crystal; space group; system; method; remark; result; observed
GeSiO4; No. 65; -; GGA-PBEsol; without LO-TO splitting; ω_max(Γ) 871 cm^-1; -
SnZnO2; No. 99; -; HSE06@PBE; -; calculated band gap 2.27 eV; -
Ca2CoAg; P4/mmm; -; revPBE; -; "density of states N(E) averaged over approximately E_F ± 0.2 eV 1.139 states/eV per atom; Fermi velocity averaged over the Fermi surface 2.325 10⁵ m/s; spin polarization near the Fermi level -67.98 %; largest atomic spin magnetic moment 1.276 Bohr magnetons"; -
SbB3N4; Imm2; on the lattice of AlB3N4; PBE+D3(BJ); -; "average nearest-neighbor distance 1.487 angstrom; ⟨d⟩ from the Sb site to its 3 NNs 1.820 angstrom"; -
MnCoNiF6; P42nm; -; PBE+U; -; "length of lattice vector a 4.814 angstrom; c-axis length 9.625 angstrom"; -
ScVMo2; No. 10; -; SevenNet-l3i5 (machine-learned potential); -; cell volume per atom 16.2 Å³/atom; -
NbMoN2; No. 164; -; PET-OMat-S (machine-learned potential); -; formation energy per atom -0.70 eV atom⁻¹; -
NiRu2Co; No. 187; -; GGA-PBEsol; -; cell volume per atom 11.9 Å³/atom; -
Ge5Si7; P3m1; +2% uniaxial strain along [1-100]; GFN1-xTB (tight binding); -; "ΔE vs. the undeformed cell 3.169 meV per atom; uniaxial stress σ (positive in tension) 2.179 GPa"; -
Sn3S5Se; No. 156; at 1 GPa; PET-MAD-S 1.6+D3(BJ) (machine-learned potential); -; cell volume per atom 22.7 Å³/atom; -
In2PAs; No. 216; -; PET-OMat-S+D3(BJ) (machine-learned potential); -; cell volume per atom 27.0 Å³/atom; -
NbWAl10; No. 148; +2% uniaxial strain along [0001]; GGA-PBEsol; -; cell volume per atom 15.7 Å³/atom; -
Co4HfZrSi4; C2/m; -3% uniaxial strain along [100]; GGA-PBEsol; -; cell volume per atom 13.0 Å³/atom; -
Sr2ZrPbO6; No. 38; -; SevenNet-0+D3(BJ) (machine-learned potential); -; lowest optical-branch frequency at the BZ center (negative for an imaginary mode) -51.91 cm^-1; -
cadmium chloride; No. 166; +0.75% biaxial strain in the (0001) plane; PET-OMat-S+D3(BJ) (machine-learned potential); without LO-TO splitting; ω_max(Γ) 221 cm^-1; -
niobium phosphide; No. 109; +3% biaxial strain in the (110) plane, other dimensions held; GGA-PBEsol; without LO-TO splitting; ω_max(Γ) 366 cm^-1; unstrained NbP (non-centrosymmetric body-centred tetragonal (NbAs type), I41md): highest zone-centre phonon = 389.2 cm⁻¹ (single crystal, 300 K, polarized micro-Raman)
HfZrSe4; No. 115; -; GGA-PBE; -; cell volume per atom 24.1 Å³/atom; -
AlBN2; No. 156; -; r²SCAN; -; electron effective mass m* 0.52 m_e; -
NaSnN; P63mc; -; GGA-PBEsol; -; "calculated density 4.974 g/cc; average nearest-neighbor distance 2.295 angstrom; length of lattice vector a 3.321 angstrom; c-axis length 10.88 angstrom; ⟨d⟩ from the N site to its 3 NNs 2.199 angstrom"; a = 3.331, c = 10.892 Å (220 K, diffraction)
VTa2NbN4; P3m1; at 1.5 GPa; GGA-PBE; -; density of states N(E) averaged over approximately E_F ± 0.2 eV 0.356 states/eV per atom; -
Al3P2As; No. 156; +2.25% biaxial strain in the (10-10) plane; r²SCAN; -; calculated minimum direct energy gap 2.691 eV; -
InAlPAs; No. 25; +2% uniaxial strain along [100]; GGA-PBEsol; -; calculated minimum direct energy gap 1.086 eV; -
1T''-niobium ditelluride; -; +0.8% biaxial strain in the (001) plane; r2SCAN+D3(BJ); -; "maximum distance from Te to its first-shell neighbors 2.911 angstrom; strain component in the direction normal to (001) -0.321 %"; -
nickel monosilicide; No. 198; on the lattice of IrSi; SevenNet-l3i5 (machine-learned potential); without LO-TO splitting; ω_max(Γ) 389 cm^-1; NiSi (Pnma): highest zone-centre phonon = 398 cm⁻¹ (film, Raman scattering at room temperature)